1. BaScCuSe₃ (Cmcm): DFT (LDA) (remark: doubtful: it includes the strain energy of another functional's geometry) formation energy -1.5 eV/atom
2. Sc5Al3N8 (P4mm), neutral O interstitial, 32-atom cell: DFT-HSE06 theoretical widest gap near the Fermi level 1.437 eV, theoretical gap between filled and empty levels 1.437 eV
3. LaCrOSe₂ (C2/m), Co atom occupying a Cr lattice site (12-fold site), 1 in 6: MS-PBEl (remark: doubtful: it includes the strain energy of another functional's geometry) substitution energy 1.8 eV
4. Ti2TaAl9 (Fmmm): r²SCAN+rVV10 density of states within about 0.4 eV of the Fermi level 0.330 states/eV per atom
5. PdAu₃In₂ (C2/m), (100) face, 17.8 Å film: DFT-HSE06 work function 4.3 eV
6. Cd₅ZnS₂Te₄ (P1), neutral S vacancy defect (next to 4 Cd), 24-atom cell, from the pure elements: r²SCAN+D4 formation energy 3.0 eV
7. L12 Ni3Fe (Pm-3m), Mo substituting for Ni, 1 in 24: DFT-PBEsol (remark: doubtful) density of states within about 0.4 eV of the Fermi level 0.927 states/eV per atom, spin polarisation near the Fermi level -52.21 %, net spin moment of the cell 34.91 μB, largest spin moment on one atom 2.853 μB
8. cadmium stannate (Pbam), Li atom occupying a Cd lattice site, 1 in 8: r²SCAN+rVV10 substitution energy 0.6 eV
9. Ba₂Ag₆In (P-3m1): PET-MAD-S 1.6 (machine-learned potential) bulk modulus 46 GPa
10. wollastonite-type calcium metagermanate: BEEF-vdW (remark: doubtful: it includes the strain energy of another functional's geometry) formation energy -2.4 eV/atom; vs experimental value: formation enthalpy -1280 kJ/mol (298 K, thermochemical tables)
11. Tl₂ReCl₂Br₄ (C2/m), (001) face, 5.9 Å film: HLE16 (remark: not the ground state) electron affinity 5.9 eV
12. D022 TaAl3 (I4/mmm), Nb substituting for Al (site 1 of 2), 1 in 27: r²SCAN+SOC (remark: doubtful: it includes the strain energy of another functional's geometry) substitution energy 1.0 eV
13. Zr₃CoAl₃Sn₂ (P31m), neutral Co-on-Sn antisite, 27-atom cell, from the pure elements: DFT-HSE06 (remark: doubtful: it includes the strain energy of another functional's geometry) formation energy 0.6 eV
14. HfS2 (R-3m), sheet, 1 layer: MGGAC electron affinity 5.2 eV
15. LiYbW₂O₈ (P2/c), neutral O vacancy defect (site 3 of 4), 48-atom cell: DFT-PBEsol (remark: doubtful) density of states within about 0.4 eV of the Fermi level 1.593 states/eV per atom
16. WC-type molybdenum mononitride, Na atom occupying a Mo lattice site, 1 in 27: MS-B86bl density of states within about 0.4 eV of the Fermi level 0.502 states/eV per atom
17. Hf5Si3 (P63/mcm), Li substituting for Si, 1 in 12: DFT-PBEsol substitution energy 3.4 eV
18. KBiTe₂ (R-3m), (11-20) face, 9.0 Å film: HSE12 theoretical band gap 2.2 eV
19. Fe₁₃Ge₃ (Pm-3m): DFT-PBEsol volume 11 Å³/atom
20. IrAlO₄ (Cmmm): MACE-MPA-0 (machine-learned potential) shear modulus (Hill average) 61.91 GPa, Young's modulus (Hill average) 166.0 GPa, Poisson's ratio (Hill average) 0.341, longitudinal speed of sound in a polycrystal 5.759 km/s, transverse speed of sound in a polycrystal 2.833 km/s, elastic Debye temperature 437.3 K
21. ZrNb2WS8 (Pmm2): rev-vdW-DF2 volume 20 Å³/atom
22. U₃Sb₄ (I-43d), Zr atom occupying a U lattice site, 1 in 12: DFT-PBEsol (remark: doubtful: the moment doesn't fit the electron count, so bands are partly filled on this k-mesh) net spin moment of the cell 21.52 μB, largest spin moment on one atom 1.870 μB
23. ordered In₀.₈Ga₀.₂As₀.₆Sb₀.₄ (Cm), neutral In vacancy defect (site 2 of 4), 30-atom cell, from the pure elements: DFT-HSE06 (remark: doubtful: it includes the strain energy of another functional's geometry) formation energy 3.8 eV
24. CaAu₂GaAl (P4/nmm): MACE-MPA-0 (machine-learned potential) volume 21 Å³/atom
25. YFe3Ni2 (P6/mmm), neutral Y-on-Fe antisite, 36-atom cell: DFT-r2SCAN mean outward shift of the defect site's first shell of neighbours 0.174 Å, largest shift of a host atom 0.211 Å
26. In₄Ga₃Sb₇ (Imm2), neutral Ga vacancy defect (site 3 of 3), 28-atom cell, from the pure elements: DFT-HSE06 (remark: doubtful: it includes the strain energy of another functional's geometry) formation energy 3.0 eV
27. Nb4Co2Ag (Cmmm): PET-OMat-S (machine-learned potential) transverse speed of sound in a polycrystal 2.931 km/s, elastic Debye temperature 388.9 K
28. K₅H₃F₂ (C2/m): DFT-PBEsol volume 20 Å³/atom
29. Y₅Zr₃N₈ (R-3m), neutral Y vacancy defect (site 1 of 3), 32-atom cell: DFT (LDA) density of states within about 0.4 eV of the Fermi level 0.135 states/eV per atom
30. Pd₇SnSb₂ (Fmmm), Ge atom occupying a Sb lattice site, 1 in 6: DFT-r2SCAN density of states within about 0.4 eV of the Fermi level 0.333 states/eV per atom
31. Ag2AsS3 (Imm2), (010) surface, 17.1 Å film: DFT-PBEsol density of states within about 0.2 eV of the Fermi level 0.368 states/eV per atom
32. Mg₃RhPt₂ (P-3m1), (10-10) face, 3.8 Å film: optPBE-vdW (remark: doubtful: it includes the strain energy of another functional's geometry) surface energy 1.7 J/m2